1. CdZn2SeTe2 [Imm2]: DFT-r2SCAN volume per atom 28.6 A^3/atom
2. intermetallic Rh2Ni2Mg3In [Fmmm], ε_biax = +3% in the (100) plane: DFT (LDA) volume per atom 14.5 A^3/atom
3. ordered PbS0.5Se0.5 [I-42d]: r2SCAN+rVV10 volume per atom 37.3 A^3/atom
4. francium cesium chloride (FrCs3Cl4) [Cmmm]: PET-MAD-S 1.6 (machine-learned potential) volume per atom 43.4 A^3/atom
5. Cu2MgSnSSe3 [Cm]: DFT-PBEsol volume per atom 22.7 A^3/atom
6. yttrium thallium telluride (YTlTe2) [R-3m]: DFT-r2SCAN volume per atom 35.0 A^3/atom
7. ordered Na2PtSTe0.5Se0.5 [Cm]: DFT-r2SCAN volume per atom 23.4 A^3/atom
8. Ru2NiAl3 [P-3m1], at 5 GPa: PET-OMat-S (machine-learned potential) volume per atom 12.7 A^3/atom
9. scheelite SrWO4 [I41/a]: DFT-r2SCAN volume per atom 14.8 A^3/atom
10. ordered Ta0.5Nb1.5CAs [P3m1]: PET-OMat-S (machine-learned potential) volume per atom 14.6 A^3/atom
11. Al2B3P5 [Imm2]: DFT-PBEsol volume per atom 14.6 A^3/atom
12. Ga2Te5 [I4/m]: DFT (LDA) volume per atom 30.0 A^3/atom
13. Si3Ge2Sn [I-4m2], -1.2% uniaxial strain along [001]: DFT (LDA) volume per atom 22.7 A^3/atom
14. lutetium niobium selenide (LuNbSe4) [P2/c]: BEEF-vdW volume per atom 25.2 A^3/atom
15. ordered Ba0.5Ca0.5Se [P63/mmc]: DFT (LDA) volume per atom 28.8 A^3/atom
16. InAl3Sb4 [Pmm2], -0.8% uniaxial strain along [100]: DFT-PBEsol volume per atom 30.3 A^3/atom
17. intermetallic LuRuIrGa2 [I-4m2]: SOGGA volume per atom 17.0 A^3/atom
18. B7P2As3Sb2 [R3m], +3.6% biaxial strain in the (11-20) plane: DFT-HSE06 volume per atom 15.1 A^3/atom
19. CaBe2PAs [I4mm]: TM volume per atom 16.1 A^3/atom
20. ZrRh2Cu [Fm-3m]: DFT-PBEsol volume per atom 14.7 A^3/atom
21. Heusler Co2MnSb [Fm-3m]: DFT-r2SCAN volume per atom 13.3 A^3/atom
22. antimony phosphate [Cmcm]: DFT-PBEsol volume per atom 13.6 A^3/atom
23. silicon disulfide [Pnnm]: DFT-r2SCAN volume per atom 17.2 A^3/atom [expt.: SiS2 (I-42d): volume = 21.34 Å³/atom (diffraction)]
24. Cu3Au-type Pt3Sn, ε_biax = -1% in the (001) plane: PET-OMat-S (machine-learned potential) volume per atom 16.6 A^3/atom [expt.: unstrained Pt3Sn (Pm-3m): volume = 16.00 Å³/atom (diffraction)]
25. Hf2SnSe4Te2 [P3m1]: rVV10 volume per atom 28.4 A^3/atom
26. intermetallic AgCu [I41/amd]: BLYP volume per atom 16.0 A^3/atom
27. CdSiN2 [I-42d], at 10 GPa: PET-OMat-S (machine-learned potential) volume per atom 11.5 A^3/atom
28. intermetallic TiCu2Ga [F-43m]: DFT-PBEsol volume per atom 13.2 A^3/atom
29. Ni7Zn [Fm-3m]: DFT-r2SCAN volume per atom 10.7 A^3/atom
30. hexagonal LiZnSb [P63mc]: PET-OMat-S+D3(BJ) (machine-learned potential) volume per atom 19.6 A^3/atom
31. strontium chloride [Pnma]: DFT-r2SCAN volume per atom 30.2 A^3/atom [expt.: SrCl2 (Fm-3m): volume = 28.30 Å³/atom (diffraction)]
32. orthorhombic beryllium silicon nitride: SevenNet-0 (machine-learned potential) volume per atom 8.5 A^3/atom [expt.: volume = 8.36 Å³/atom (diffraction)]